Computed values

With PET-OMat-S (machine-learned potential), we obtain for cubic TiO2 (Fm-3m, no. 225) (remark: without LO-TO splitting) a highest phonon wavenumber at q = 0 (without LO–TO splitting) of 549 1/cm. Experimentally, TiO2 (rutile, P42/mnm) has a highest zone-centre phonon of 826 cm⁻¹ (B2g, highest Raman-active mode).
Calculations on Mo2S3Se (P3m1) (-1.5% biaxial strain in the (0001) plane) with PBE0@PBE yield a calculated VBM–CBM gap of 1.86 eV. Experiment gives Mo2S3Se (alloy, P63/mmc) an optical gap of 1.79 eV (1 layer, photoluminescence).
Calculations on Ge2Sc2Te5 (P-3m1) (P-3m1 order with 14% unlike pairs) with rev-vdW-DF2 yield a ΔE_f of -0.70 eV/atom.
With GFN1-xTB (tight binding), we obtain for trigonal ordered Si0.5Ge0.5 (P3m1, no. 156) an elastic constant C33 of 151.0 GPa and an elastic constant C44 of 29.59 GPa.
With HSE06@PBE, we obtain for orthorhombic SeI (Aea2, no. 41) a calculated min. direct gap of 2.081 eV.
With PBE+rVV10L, we obtain for hexagonal BiLiO2 (P-6m2, no. 187) (remark: doubtful) an effective mass of electrons of 1.98 m₀.
Calculations on trigonal Sc2YN3 (P-3m1, no. 164) with r²SCAN yield a calculated VBM–CBM gap of 0.32 eV.
Calculations on trigonal Al3PAs2 (P3m1, no. 156) with LDA (VWN) yield a hole effective mass (harmonic mean over directions) of 0.261 m₀.
With GGA-PBEsol, we obtain for tetragonal Ni3Co3Mn2 (P-4m2, no. 115) (+1% uniaxial strain along [001]) a total magnetic moment per atom of 1.19 μB/atom.
With HSE03, we obtain for LiScS2 (P3m1) (on the lattice of LiAlS2) a calculated VBM–CBM gap of 2.35 eV.
With GGA-PBEsol, we obtain for bcc Fe (Im-3m) a density of states within about 0.2 eV of the Fermi energy of 0.939 states/eV per atom, a mean Fermi velocity ⟨v_F⟩ of 4.179 10⁵ m/s, a spin polarization near the Fermi level of 45.42 %, a shear modulus (VRH average) of 105.1 GPa, an E_VRH of 272.6 GPa and an elastic constant C11 of 324.0 GPa. As measured, Fe (Im-3m) has a shear modulus of 81.4 GPa (α), a Young's modulus of 207 GPa (ingot iron) and a C11 of 228 GPa (single crystal, 298 K, adiabatic).
With GGA-PBEsol, we obtain for cubic Sb2CuSn (Fm-3m, no. 225) (remark: doubtful) a density of states within about 0.2 eV of the Fermi energy of 0.458 states/eV per atom.